When Bi2O2Te (I4/mmm) is calculated with MACE-MPA-0 (machine-learned potential), the formation energy is -1.04 eV/atom.
We ran PBEsol on face-centered cubic Cu and found that its volume is 11.3 Å³/atom. As measured, it has a volume of 11.79 Å³/atom (293 K, diffraction).
We ran PBEsol on Ca2AsH (P4/mmm) and found that its formation energy is -0.92 eV/atom.
When GaAlCO (P3m1) is calculated with TPSS, the theoretical band gap is 0.00 eV.